First-principles data

With revPBE, we obtain for tetragonal TiNbC2 (P4/mmm, No. 123) (at a pressure of 1.5 GPa) an electronic density of states near the Fermi level (within about 0.2 eV) of 0.326 states/eV per atom and a mean carrier speed at the Fermi energy of 6.208 10⁵ m/s. Calculations on trigonal PtRhNiAl3 (P3m1, No. 156) with SevenNet-0 (machine-learned potential) (remark: without LO-TO splitting) yield an ω_max(Γ) of 266 cm⁻¹. With GGA-PBE, we obtain for MoSnS4 (Cmmm) (at 1 GPa) an electronic density of states near the Fermi level (within about 0.2 eV) of 0.574 states/eV per atom. Calculations on orthorhombic WMo3 (Cmmm, No. 65) (-1.5% axial strain in the [010] direction) with GGA-PBEsol yield a unit cell dimension a of 3.152 Å, a unit-cell parameter b of 4.371 Å, a unit-cell parameter c of 8.931 Å, a crystal density of 12.73 g/cc, an avg. NN distance rNN of 2.694 Å and a d_min(W–first shell) of 2.694 Å. Calculations on monoclinic MoCrSi2 (P21, No. 4) (-1.6% isotropic strain within the (001) plane) with revPBE yield an electronic density of states near the Fermi level (within about 0.2 eV) of 0.864 states/eV per atom and a DOS spin polarization near EF of 7.72 %. When unstrained SiC (6H, P63mc) is measured, the hole mass is 1 m_e. Calculations on 6H-SiC (P63mc, No. 186) (+2% isotropic strain within the (0001) plane) with GGA-PBEsol yield a harmonic average of the effective mass of holes over crystal directions of 0.504 m₀ and a mean in-plane normal stress in the tension-positive convention of 10.96 GPa. As measured, PbI2 (P-3m1) has a band gap of 2.55 eV (a direct gap, at about 4 K, from the exciton series). With rev-vdW-DF2, we obtain for 2H-PbI2 a calculated minimum vertical band gap of 2.121 eV. With SevenNet-l3i5 (machine-learned potential), we obtain for trigonal NaLi2F3 (P-3m1, No. 164) a total energy with respect to the P2/m-ordered phase of -18.09 meV/atom. In the lab, Ti (Im-3m) shows a volume of 17.68 Å³/atom (298 K, diffraction). With GGA-PBE, we obtain for Ti (Im-3m) a volume of 17.3 A^3/atom. Calculations on cubic Ba2TiNbO6 (Fm-3m, No. 225) with SevenNet-l3i5 (machine-learned potential) yield a volume of 13.7 A^3/atom. Calculations on orthorhombic Ti2MoCN2 (Imm2, No. 44) with GGA-PBE yield an electronic density of states near the Fermi level (within about 0.2 eV) of 0.419 states/eV per atom. With SevenNet-l3i5 (machine-learned potential), we obtain for tetragonal KLaZr2O6 (I-42m, No. 121) (-3.6% (001) biaxial strain, out-of-plane dimension fixed) an E_strained − E_unstrained of 39.87 meV/atom and a mean in-plane normal stress in the tension-positive convention of -13.11 GPa. Calculations on cubic Re3CuZn4 (Im-3m, No. 229) with GGA-PBE yield an electronic density of states near the Fermi level (within about 0.4 eV) of 0.830 states/eV per atom. With GGA-PBEsol, we obtain for BaSrTi2O6 (R3m) (+2% biaxial strain in the (0001) plane) a unit cell dimension a of 5.685 Å, a unit-cell parameter c of 13.57 Å, a crystal density of 5.465 g/cc, an avg. NN distance rNN of 2.057 Å, a d_min(Sr–first shell) of 2.690 Å and a d_max from Sr to its first coordination shell of 2.902 Å. With r²SCAN, we obtain for monoclinic Li4Mg2SiGeO8 (Pm, No. 6) (remark: doubtful) a harmonic average of the effective mass of holes over crystal directions of 3.105 m₀. Calculations on BaYMn2O5 (P4/mmm) (+2.4% uniaxial strain along [001], other dimensions held) with GGA-PBEsol (remark: not the ground state) yield an avg. NN distance rNN of 2.107 Å, a d_min(Mn–first shell) of 1.960 Å and a d_max from Mn to its first coordination shell of 2.055 Å. With HSE06@PBE, we obtain for a 2D form of Mo2SeS3 (uniaxial strain of +1.2% parallel to the shortest primitive vector) (remark: doubtful) an E_vac − E_VBM of 5.69 eV. Calculations on rhombohedral LaScY2O6 (R3, No. 146) with SevenNet-0+D3(BJ) (machine-learned potential) yield an E_form of -3.58 eV per atom. With optB88-vdW, we obtain for monoclinic Ti2TaNbSi8 (Cm, No. 8) (-0.5% axial strain in the [001] direction) an electronic density of states near the Fermi level (within about 0.4 eV) of 0.391 states/eV per atom. With CHGNet 0.3.0 (machine-learned potential), we obtain for TiMoN2 (P-6m2) (+2% biaxial strain in the (0001) plane, other dimensions held) an E_strained − E_unstrained of 11.50 meV/atom and a mean in-plane normal stress in the tension-positive convention of 8.581 GPa. Calculations on Ba3AlNbO7 (I4mm) with GGA-PBEsol (remark: doubtful: the gap is so narrow that the bands may be inverted) yield an electron effective mass of 0.41 m₀. With GGA-PBE, we obtain for monoclinic Hf3Zr2C5 (C2/m, No. 12) (-1.6% axial strain in the [001] direction) a unit cell dimension a of 10.94 Å, a unit-cell parameter b of 3.317 Å, a unit-cell parameter c of 7.962 Å, a crystal density of 10.22 g/cc, an avg. NN distance rNN of 2.322 Å and a d_min(C–first shell) of 2.318 Å. Calculations on AlGaMgO4 (R3m) (at 9 GPa) with r²SCAN yield a volume of 9.8 A^3/atom. Calculations on cubic TmAu (Pm-3m, No. 221) with r²SCAN yield a total magnetic moment per atom of 0.76 μB per atom.